Simulation summary

When perovskite potassium magnesium trifluoride is calculated with DFT-PBEsol, the mass density is 3.160 g/cm³, the nearest-neighbor distance averaged over all atoms is 2.157 Å, the lattice parameter a is 3.985 Å and the mean K-site bond distance (CN = 12) is 2.818 Å. In the lab, it shows a density of 3.15 g/cm³ (perovskite, single crystal, 293 K, bulk density) and a = 4 Å (perovskite).
We ran DFT-PBEsol on perovskite TiFeO3 (Pnma) (+1% biaxial strain in the (100) plane) (remark: not the ground state) and found that its cell volume per atom is 9.9 Å³/atom. When unstrained TiFeO3 (R-3) is measured, the volume is 10.53 Å³/atom (diffraction).
We ran DFT (LDA) on spinel zirconium(IV) nitride (remark: doubtful) and found that its directional harmonic mean hole mass ⟨1/mh*⟩⁻¹ is 0.630 m_0.
We ran DFT-PBEsol on Cu2ScAlO4 (C2/m) (+1% uniaxial strain along [010]) (remark: doubtful) and found that its directional harmonic mean hole mass ⟨1/mh*⟩⁻¹ is 5.006 m_0.
When In3PAsSb (P3m1) is calculated with LAK, the cell volume per atom is 31.2 Å³/atom.
We ran revPBE+D3(BJ) on LaGa2 (P6/mmm) (+0.5% biaxial strain in the (0001) plane) and found that its average DOS within approximately ±0.2 eV of the Fermi level is 0.495 states/eV per atom, its mean magnitude of the group velocity on the Fermi surface is 5.180 10⁵ m/s, its strain energy is 0.645 meV per atom and its average in-plane stress (tensile positive) is 0.876 GPa.
When BaCaMg4Sb4 (P2/m) is calculated with DFT-HSE06, the theoretical lowest direct bandgap is 1.413 eV.
When ordered NaTa0.5Nb0.5O3 (R3) is calculated with SevenNet-l3i5 (machine-learned potential) (remark: without LO-TO splitting), the highest optical phonon frequency at Γ is 892 cm-1.